| Crystal | Symmetry | Case | Theory | Computed smallest direct gap [eV] | lab value |
|---|---|---|---|---|---|
| KAg₂VO₄ (100) | I4̄2m | 8.7 Å film | HISS | 3.327 | - |
| YScSb₂ | - | slab model of the (001) surface, about 8 Å thick ({110} on the underlying cubic axes), with As for the outermost Sb | HSE06 | 0.946 | - |
| Mg₂TaN₃ (010) | C2/m | 13.9 Å film | r2SCAN | 0.567 | - |
| RbHg₂InTe₄ (010) | I222 | 13.2 Å film | r2SCAN | 2.001 | - |
| K2NiF6 | Fm-3m | - | LDA | 1.759 | - |
| HgZn₄Te₅ (100) | I4̄m2 | 6.5 Å film | HSEsol | 2.065 | - |
| Na2TlPO4 | I-42m | - | HISS+SOC | 5.008 | - |
| SnGe₅ (010) | P2₁/m | 4.1 Å film, hydrogen-capped | vdW-DF-cx | 2.235 | - |
| RbGaPH (112̄0) | P3m1 | 7.9 Å film | HISS | 2.585 | - |
| Mg6Bi2N | Fm-3m | (111) surface, 10.4 Å film | HSE06 | 0.658 | - |
| InAlN2 | Pna21 | - | HSE12s | 2.975 | Al0.5In0.5N (alloy, wurtzite, P63mc): optical gap 2.56 eV (film, sputtered on sapphire, degenerate n-type 10^20-10^21 cm-3, Burstein-Moss shifted) |
| 2H-CdI₂ | - | nanosheet, 2 layers | LDA+SOC | 2.058 | CdI2 (P63mc): smallest direct gap 3.8 eV (at an unstated temperature, by optical reflectivity, on a single crystal) |
| HfTiSe₄ (110) | Imma | 12.9 Å film | HSE06 | 0.669 | - |
| La₂WN₄ | Fddd | - | HISS | 3.086 | - |
| KP | P212121 | - | HISS | 2.047 | - |
| Mg3Se2Te | Cc | (010) surface, 13.0 Å film | r2SCAN | 3.146 | - |
| TiBr₂ | C2/m | nanosheet, 1 layer | HSE06+D3 | 0.759 | - |
| Li₃Tl₂Br₅ (010) | C2/m | 6.3 Å film | HISS | 4.486 | - |
| HgZnSSe (110) | P222₁ | 8.1 Å film | HLE17 | 1.953 | - |
| Pb₅Sn₂S₇ (010) | P1̄ | 13.0 Å film | HSE12s | 1.307 | - |
| Cd4ZnSe2Te3 | R3m | - | HSE06 | 1.147 | - |
| SrHN | Cmcm | - | LDA | 1.057 | - |
| Bi₂SeO₆ (110) | Ccce | 8.0 Å film | HSE06 | 4.033 | - |
| MgHg₄SeTe₄ (010) | Imm2 | 4.6 Å film | LDA | 1.376 | - |